First-principles data

| formula | space group | system | method | remark | result | measured |
|---|---|---|---|---|---|---|
| Sr₂AlTaSe₆ | C2/m | - | MACE-MPA-0 (machine-learned potential) | without LO-TO splitting | highest-frequency Γ mode without LO–TO splitting 240 cm-1 | - |
| K₂MoCl₆ | Fm3̄m | - | DFT-PBE | - | near-Fermi-level density of states (DOS, window half-width ≈ 0.2 eV) 0.554 states/eV per atom; electron spin polarization in an energy window around E_F 100 %; largest local spin magnetic moment μ_spin 1.694 μB | - |
| α-AlH₃ | - | [0001] axis strained uniaxially by -1% | DFT-r2SCAN | - | calculated energy band gap 3.17 eV | unstrained AlH3 (R-3c): optical gap 3.72 eV (powder, UV-vis diffuse reflectance absorption edge) |
| InAlSeTe | P3m1 | - | rev-vdW-DF2 | - | CBM effective mass 0.11 m₀ | - |
| Mn₃GaN | Pm3̄m | biaxial ε_∥ = +1.5%, (001) plane | DFT-r2SCAN | - | calculated energy band gap 0.00 eV | - |
| ordered GaP₀.₇₅As₀.₂₅ | Amm2 | at 3 GPa | DFT-PBE | doubtful | CBM effective mass 0.15 m₀ | - |
| tetragonal BaTiO₃ | - | +2.4% uniaxial deformation along [001], cell otherwise fixed | rigid-ion Morse (force field) | doubtful | energy relative to the unstrained structure 4.884 meV atom⁻¹; σ_uniaxial (tensile > 0) 4.871 GPa | - |
| tetragonal PbTiO3 | P4mm | +0.75% uniaxial strain along [110] | PBEsol0 | - | calculated minimum direct band gap 4.564 eV | - |
| ordered CuCl₀.₅I₀.₅ | P3m1 | - | DFT-PBEsol | - | E_f -0.31 eV atom⁻¹ | - |
| Al₂B₂N₃Sb | P3m1 | - | DFT-r2SCAN | - | near-Fermi-level density of states (DOS, window half-width ≈ 0.2 eV) 0.189 states/eV per atom | - |
| K₃RbSeTe₄ | Imm2 | biaxial ε_∥ = -0.5%, (001) plane | DFT-PBE | - | energy relative to the unstrained structure 0.326 meV atom⁻¹; average in-plane stress (tensile positive) -0.131 GPa | - |
| Pb₂TaTiO₆ | Fm3̄m | - | DFT-PBE | - | DOS at E_F 0.281 states/eV per atom | - |
| ordered AlP₀.₂₅As₀.₇₅ | Cm | - | DFT-PBEsol | without LO-TO splitting | highest-frequency Γ mode without LO–TO splitting 404 cm-1 | - |
| ordered In₀.₂₅Ga₀.₇₅P₀.₅As₀.₅ | Pmm2 | under biaxial strain of +1% in the (001) plane, other dimensions fixed | DFT-PBEsol | - | CBM effective mass 0.04 m₀ | - |
| ordered Hf₀.₅Zr₀.₅SiO₄ | C222 | - | DFT-PBE | doubtful: it includes the strain energy of another functional's geometry | E_f -2.85 eV atom⁻¹ | - |
| CdHg₂Te₃ | C2 | [100] axis strained uniaxially by -0.75% | DFT-PBEsol | - | longest Cd–neighbour distance in the first coordination sphere 2.909 Å; average transverse strain 0.208 % | - |